Simulation summary

Li3AsSe3 in R3c, rhombohedral | DFT (r2SCAN) | computed bandgap: 1.96 eV
Be14C5N3 in R-3m, rhombohedral | DFT (r2SCAN) | density: 2.52 g/cm³ | signed distance to the hull of all other phases (positive above): 143 meV/atom | crystal binding energy relative to isolated atoms: 5.26 eV/atom | DOS at EF: 0.15 per eV per atom
rubidium tetrafluoridobromate(III) in I4/mcm, tetragonal | hybrid DFT (HSE06) | computed bandgap: 5.16 eV
Sr2CaBr6 in P321, trigonal | r²SCAN+rVV10 | computed bandgap: 5.25 eV
TiNiSi in P6_3mc, hexagonal | DFT (r2SCAN) | E_f: -0.80 eV/atom
LuRhO3 in Pnma | r²SCAN+rVV10 | cell volume per atom: 10.9 Å^3/atom
TiVNiZn in F-43m, cubic | DFT (r2SCAN) | magnetic moment: 0.75 μB per atom
rock-salt strontium monosulfide | DFT (r2SCAN) | optical dielectric constant calculated with r2SCAN: 4.27 [measured: electronic permittivity = 4.36 (rock-salt)]
Mn2GeRuO6 in R-3, rhombohedral | r²SCAN+U | density: 5.89 g/cm³ | signed distance to the hull of all other phases (positive above): 37 meV/atom | DOS at EF: 0.09 per eV per atom
LiEu4InN2 in P-6m2, hexagonal | DFT (r2SCAN) | density: 6.36 g/cm³ | signed distance to the hull of all other phases (positive above): 84 meV/atom | crystal binding energy relative to isolated atoms: 3.52 eV/atom | DOS at EF: 1.23 per eV per atom
tripotassium hexafluorocuprate in Fm-3m, cubic | DFT (r2SCAN) | E_f: -2.55 eV/atom
Tl2CuFeF6 in I4/mmm, tetragonal | DFT (r2SCAN) | r2SCAN saturation magnetization μ_0M_s: 0.00 T
K2Ag3Mn3Te6 in Imm2 | r²SCAN+rVV10 | cell volume per atom: 30.7 Å^3/atom
LaIr2AlSi in I4mm, tetragonal | DFT (PBE) | E_f: -0.96 eV/atom
Re2P in Pnma, orthorhombic | DFT (r2SCAN) | E_f: -0.31 eV/atom
Tl4Cu3F12 in P-1 | DFT (PBE) | computed minimum vertical gap between the valence and conduction bands: 0.59 eV
CoFeS4 in P2_1/c, monoclinic | r²SCAN+rVV10 | magnetic moment: 0.17 μB per atom
nickelic hydroxide in P1, triclinic | r²SCAN+U+rVV10 | cell volume per atom: 6.7 Å^3/atom
thallium tantalum selenide in I-43m, cubic | DFT (PBE) | E_f: -0.60 eV/atom
CaFeRhAs2 in I-4m2, tetragonal | DFT (r2SCAN) | magnetic moment: 0.00 μB per atom
MnFe4Co2 in R-3m | DFT (r2SCAN) | density: 8.05 g/cm³ | crystal binding energy relative to isolated atoms: 4.59 eV/atom | DOS at EF: 0.512 per eV per atom
RbAuO in I4/mmm, tetragonal | DFT (PBE) | magnetic moment: 0.00 μB per atom
Lu2O(OH)4 in P21 | r²SCAN+D4 | computed minimum vertical gap between the valence and conduction bands: 4.92 eV
Y2CrTe4 in Fd-3m | DFT (PBE) | magnetic moment: 0.57 μB per atom
LiBe5H11 in C222_1, orthorhombic | DFT (PBEsol) | computed minimum vertical gap between the valence and conduction bands: 4.75 eV
RbCrI3 in P-1 | r²SCAN+rVV10 | max. atomic moment: 3.69 Bohr magnetons | μ_0M_s: 0.00 T | ferromagnetic stabilization energy relative to the lowest competing magnetic order: -3.3 meV per magnetic atom
Li2AgCuO2 in Fmmm | DFT (r2SCAN) | E_f: -1.22 eV/atom
Ra2CaMoO6 in Fm-3m, cubic | hybrid DFT (HSE06) | computed minimum vertical gap between the valence and conduction bands: 3.58 eV | density: 7.48 g/cm³ | signed distance to the hull of all other phases (positive above): -71 meV/atom
rhombohedral AsI3 in R-3 | r²SCAN+D4 | cell volume per atom: 40.2 Å^3/atom [measured: volume = 40.19 Å³/atom (diffraction)]
TiOsP in Pnma, orthorhombic | DFT (PBE) | cell volume per atom: 14.1 Å^3/atom
Ni2Te3O8 in C2/c, monoclinic | r²SCAN+rVV10 | E_f: -1.18 eV/atom
LiSrGaH6 in F-43m, cubic | DFT (r2SCAN) | cell volume per atom: 11.1 Å^3/atom